{"compound": "cubic V2AlO4", "space_group": "#227", "method": "PBE+rVV10L+U", "calculated band gap [eV]": 0.00}
{"compound": "monoclinic In3As2Sb", "space_group": "#8", "method": "HSE06", "remark": "doubtful: the step to a band edge, which was taken from another method's bands, may not hold here", "calculated band gap [eV]": 0.00}
{"compound": "HfO2", "space_group": "P42/nmc", "method": "PBE", "calculated band gap [eV]": 4.75, "experiment": "HfO2 (amorphous): band gap 5.7 eV (electron energy loss spectroscopy)"}
{"compound": "orthorhombic SrAg2ZrSe4", "space_group": "#35", "system": "at the lattice parameters of SrAg2ZrTe4", "method": "HSE06", "calculated band gap [eV]": 2.15}
{"compound": "monoclinic BeCd4Zn3Te8", "space_group": "#6", "system": "biaxial ε∥ = -1%, (100) plane", "method": "PBE0@PBE", "calculated band gap [eV]": 2.71}
{"compound": "cubic Ge3As4", "space_group": "#227", "method": "PBE", "calculated band gap [eV]": 0.00}
{"compound": "rhombohedral ordered Ba0.5Sr0.5ZrO3", "space_group": "#160", "system": "biaxial ε∥ = +1.5%, (0001) plane", "method": "HSE06@PBE", "calculated band gap [eV]": 5.01}
{"compound": "trigonal Mg3S2Se", "space_group": "#164", "system": "biaxial ε∥ = -2%, (11-20) plane", "method": "GW (G0W0 from PBE)", "calculated band gap [eV]": 3.17}
{"compound": "Pb2SnTiO6", "space_group": "P4mm", "system": "at 3 GPa", "method": "HSE06", "calculated band gap [eV]": 2.93}
{"compound": "cubic ordered In0.75Ga0.25N", "space_group": "#215", "method": "B3LYP", "calculated band gap [eV]": 1.25}
{"compound": "orthorhombic Cu6GaSn", "space_group": "#25", "system": "+1.6% biaxial strain parallel to (001), zero out-of-plane strain", "method": "PBE", "calculated band gap [eV]": 0.00}
{"compound": "α-quartz SiO2", "system": "uniaxial strain ε = +1% along [0001]", "method": "PBE0@PBE", "calculated band gap [eV]": 8.42, "experiment": "unstrained SiO2 (quartz, P3121): band gap 9.0 eV (approximate)"}
{"compound": "Sn3HfZr2O9", "space_group": "Cmmm", "method": "HSE06@PBE", "calculated band gap [eV]": 2.66}
{"compound": "monoclinic ordered In0.25Al0.75As0.25Sb0.75", "space_group": "#8", "method": "r2SCAN", "calculated band gap [eV]": 0.72}
{"compound": "cubic PbHfO3", "space_group": "Pm-3m", "method": "PW91", "calculated band gap [eV]": 2.46, "experiment": "PbHfO3 (perovskite, Pbam): band gap 3.4 eV (optical measurement)"}
{"compound": "zinc-blende ZnSe", "space_group": "F-43m", "system": "+3% biaxial strain in the (111) plane", "method": "TASK", "calculated band gap [eV]": 2.35, "experiment": "unstrained ZnSe (zincblende, F-43m): band gap 2.7 eV (298 K)"}